When 2H-germanium carbide (started as wurtzite) is calculated with r2SCAN, the longitudinal wave velocity of the polycrystalline aggregate is 8.322 km s⁻¹, the v_t (polycrystal) is 5.271 km s⁻¹ and the Debye temperature from elastic wave velocities is 756.1 K.
We ran PET-OMat-S (machine-learned potential) on Al₂FeLaO₆ (Fm3̄m) (remark: not the ground state) and found that its longitudinal wave velocity of the polycrystalline aggregate is 7.265 km s⁻¹, its v_t (polycrystal) is 3.953 km s⁻¹ and its Debye temperature from elastic wave velocities is 598.8 K.
We ran MACE-MPA-0 (machine-learned potential) on CoCuNb₆ (Pm3̄) and found that its longitudinal wave velocity of the polycrystalline aggregate is 5.580 km s⁻¹, its v_t (polycrystal) is 2.818 km s⁻¹ and its Debye temperature from elastic wave velocities is 369.3 K.
We ran PBE on ordered Hf₀.₅Zr₀.₅ (R3̄m) and found that its longitudinal wave velocity of the polycrystalline aggregate is 3.939 km s⁻¹, its v_t (polycrystal) is 1.941 km s⁻¹ and its Debye temperature from elastic wave velocities is 228.4 K.
When GaNSc₃ (Pm3̄m) is calculated with MACE-MPA-0 (machine-learned potential), the longitudinal wave velocity of the polycrystalline aggregate is 7.365 km s⁻¹, the v_t (polycrystal) is 4.554 km s⁻¹ and the Debye temperature from elastic wave velocities is 583.6 K.
We ran PET-OMat-S (machine-learned potential) on fluorite-type platinum dialuminide and found that its longitudinal wave velocity of the polycrystalline aggregate is 4.506 km s⁻¹, its v_t (polycrystal) is 1.599 km s⁻¹ and its Debye temperature from elastic wave velocities is 207.9 K.
We ran PET-MAD-S 1.6 (machine-learned potential) on simple cubic germanium and found that its longitudinal wave velocity of the polycrystalline aggregate is 4.394 km s⁻¹, its v_t (polycrystal) is 2.444 km s⁻¹ and its Debye temperature from elastic wave velocities is 303.0 K. In experiments on Ge (Fd-3m), the transverse speed of sound is 3.18 km/s (298 K, quasi-isotropic) and the Debye temperature is 374 K (compiled low-temperature limit). In experiments on Ge (cubic, Fd-3m), the longitudinal speed of sound is 5.295 km/s (0 K).
We ran PET-OMat-S (machine-learned potential) on Cd₄Ni (Im3̄m) and found that its longitudinal wave velocity of the polycrystalline aggregate is 3.454 km s⁻¹, its v_t (polycrystal) is 1.891 km s⁻¹ and its Debye temperature from elastic wave velocities is 221.3 K.
We ran MACE-MPA-0 (machine-learned potential) on zincblende magnesium monoxide (on the lattice of ZnO) and found that its longitudinal wave velocity of the polycrystalline aggregate is 7.947 km s⁻¹, its v_t (polycrystal) is 4.367 km s⁻¹ and its Debye temperature from elastic wave velocities is 625.7 K. When unstrained MgO (cubic, Fm-3m) is measured, the Debye temperature is 950 K (single crystal). When unstrained MgO (periclase, Fm-3m) is measured, the longitudinal speed of sound is 9.661 km/s (polycrystal, 298 K, ultrasonic interferometry) and the transverse speed of sound is 6.01 km/s.
When AlCa₃ (Fm3̄m) is calculated with PET-MAD-S 1.6 (machine-learned potential), the longitudinal wave velocity of the polycrystalline aggregate is 4.936 km s⁻¹, the v_t (polycrystal) is 2.696 km s⁻¹ and the Debye temperature from elastic wave velocities is 284.5 K.
When Ag₃Sn (Pm3̄m) (on the lattice of Pt3Sn) is calculated with PET-OMAD-S (machine-learned potential), the longitudinal wave velocity of the polycrystalline aggregate is 4.516 km s⁻¹, the v_t (polycrystal) is 1.796 km s⁻¹ and the Debye temperature from elastic wave velocities is 240.2 K.
We ran MACE-MPA-0 (machine-learned potential) on WRu3 (Pm-3m) and found that its longitudinal wave velocity of the polycrystalline aggregate is 6.359 km s⁻¹, its v_t (polycrystal) is 3.608 km s⁻¹ and its Debye temperature from elastic wave velocities is 488.9 K.
When NaCl-type mercury(II) telluride is calculated with PET-OMAD-S (machine-learned potential), the longitudinal wave velocity of the polycrystalline aggregate is 2.637 km s⁻¹, the v_t (polycrystal) is 1.272 km s⁻¹ and the Debye temperature from elastic wave velocities is 141.9 K. Measurements on HgTe (F-43m) find a longitudinal speed of sound of 2.76 km/s (298 K) and a Debye temperature of 141.5 K.
When ThPb3 (Pm-3m) is calculated with PBEsol, the longitudinal wave velocity of the polycrystalline aggregate is 2.803 km s⁻¹, the v_t (polycrystal) is 1.364 km s⁻¹ and the Debye temperature from elastic wave velocities is 149.7 K.
We ran PBEsol on zincblende Si₀.₅Ge₀.₅ (F4̄3m) and found that its longitudinal wave velocity of the polycrystalline aggregate is 6.327 km s⁻¹, its v_t (polycrystal) is 3.815 km s⁻¹ and its Debye temperature from elastic wave velocities is 453.6 K.
When AlFeMnNi (F4̄3m) is calculated with MACE-MPA-0 (machine-learned potential), the longitudinal wave velocity of the polycrystalline aggregate is 6.161 km s⁻¹, the v_t (polycrystal) is 3.367 km s⁻¹ and the Debye temperature from elastic wave velocities is 490.2 K.